With DFT-HSE06, we obtain for Mg2Mn2S3Se (space group Cm) (+2% uniaxial strain along [001]) a net magnetization of 0.0 μ_B/atom.
With DFT-PBEsol, we obtain for Co3Pd2 intermetallic (space group P-3m1) a mean density of states in a window of roughly ±0.2 eV centred on EF of 1.010 states/eV per atom, a degree of spin polarisation around EF of -41.44 %, a maximum spin magnetic moment on a single atom of 1.794 Bohr magnetons and an orbital moment of the most magnetic element of 0.089 Bohr magnetons.
Calculations on NiAs-type barium oxide (space group P63/mmc) ((11-20) in-plane biaxial strain of -1.6%) with GW (G0W0 from PBEsol) yield a calculated E_gap of 3.7 eV. Experimentally, unstrained BaO (Fm-3m) has a band gap of 4.2 eV (single crystal).
Calculations on CrPdAu6 intermetallic (space group C2/m) with DFT-PBEsol yield a net magnetization of 0.5 μ_B/atom.
Calculations on Ni4RhAl5 intermetallic (space group P4/mmm) with MS-PBEl yield a mean density of states in a window of roughly ±0.2 eV centred on EF of 0.381 states/eV per atom.
Calculations on In5Ga2N7 (space group R3m) with DFT-PBEsol yield an E_f of -0.1 eV per atom.
Calculations on the rubidium lithium tin fluoride RbLiSnF6 (space group P312) with GW (G0W0 from PBEsol) yield a calculated min. direct gap of 9.959 eV.
Calculations on ordered V3Sn0.5Si0.5 (space group Pm-3) with DFT-PBEsol yield an isotropic Poisson ratio (VRH) of 0.346, a polycrystalline P-wave velocity of 6.342 km s⁻¹, a polycrystalline shear wave velocity of 3.074 km s⁻¹ and a θD from the mean sound velocity of 430.4 K.
Calculations on the magnesium tantalum sulfide MgTa2S4 (space group Imm2) (under 16 GPa) with SevenNet-0 (machine-learned potential) yield an atomic volume of 16 A^3/atom.
With DFT-PBEsol, we obtain for Sr2ReCdO6 (space group Fm-3m) an isotropic Poisson ratio (VRH) of 0.406, a polycrystalline P-wave velocity of 5.046 km s⁻¹, a polycrystalline shear wave velocity of 2.012 km s⁻¹ and a θD from the mean sound velocity of 283.9 K.
Calculations on Nb2Ti3V4 intermetallic (space group P-3m1) ((0001) in-plane biaxial strain of +1%) with HISS yield an atomic volume of 16 A^3/atom.
Calculations on γ-cesium lead iodide (space group Pnma) ((001) in-plane biaxial strain of +1.5%) with DFT-r2SCAN yield an atomic volume of 47 A^3/atom. Experiment gives unstrained CsPbI3 (Pnma) a volume of 44.51 Å³/atom (295 K, diffraction).
With DFT-PBEsol, we obtain for CaRhO6Br (space group P312) (constrained to the SrRhO6Br lattice) an orientationally averaged effective hole mass (harmonic average) of 1.247 m₀, a G_VRH of 40.68 GPa, an E_VRH of 103.0 GPa, a stiffness matrix element C11 of 200.1 GPa and a stiffness matrix element C12 of 76.68 GPa.
With PBEsol+DMFT, we obtain for Y3PdCd2 intermetallic (space group P-3m1) a calculated E_gap of 0.0 eV.
Calculations on Nb6AlGa (space group Amm2) with SevenNet-0 (machine-learned potential) yield a G_VRH of 18.50 GPa, an E_VRH of 53.46 GPa, an isotropic Poisson ratio (VRH) of 0.445, a polycrystalline P-wave velocity of 4.910 km s⁻¹, a polycrystalline shear wave velocity of 1.551 km s⁻¹ and a θD from the mean sound velocity of 202.0 K.
Calculations on the barium nickel bromide BaNiBr6 (space group R-3m) with PET-OMAD-S (machine-learned potential) (remark: without LO-TO splitting) yield a highest phonon wavenumber at q = 0 (without LO–TO splitting) of 262 1/cm.
Calculations on W2V2STe7 (space group P3m1) ((0001) in-plane biaxial strain of +1%) with rev-vdW-DF2 yield a net magnetization of 0.1 μ_B/atom.
Calculations on silicon tetrabromide (space group C2/c) with DFT (LDA) yield a strong optical absorption onset E_onset at 10 μm⁻¹ of 4.532 eV, a 589 nm reflectivity of 9.384 %, a RI at 589 nm of 1.883, an extinction coefficient at 589 nm of 0.000, a RI at 193 nm of 1.990 and an extinction coefficient at 193 nm of 0.849.
With LAK, we obtain for the ruthenium palladium platinum silicide RuPd3Pt2Si3 (space group Amm2) a mean density of states in a window of roughly ±0.2 eV centred on EF of 0.474 states/eV per atom.
With DFT-PBEsol, we obtain for the calcium bismuth oxide Ca3BiO6 (space group R-3) an atomic volume of 15 A^3/atom.
Calculations on CdAg3 intermetallic (space group Pnma) with SOGGA yield an atomic volume of 17 A^3/atom.
With DFT-r2SCAN, we obtain for Mg4ZnGa (space group P4/mmm) a mean density of states in a window of roughly ±0.2 eV centred on EF of 0.335 states/eV per atom.
With DFT-HSE06, we obtain for TaNi2Zn3 intermetallic (space group P4/mmm) (remark: doubtful: it includes the strain energy of another functional's geometry) an E_f of -0.1 eV per atom.
Calculations on the copper tin arsenide Cu2SnAs2 (space group I-42d) with DFT-r2SCAN yield a 589 nm reflectivity of 52.15 %, a RI at 589 nm of 4.818, an extinction coefficient at 589 nm of 2.534, a RI at 193 nm of 1.332 and an extinction coefficient at 193 nm of 2.483.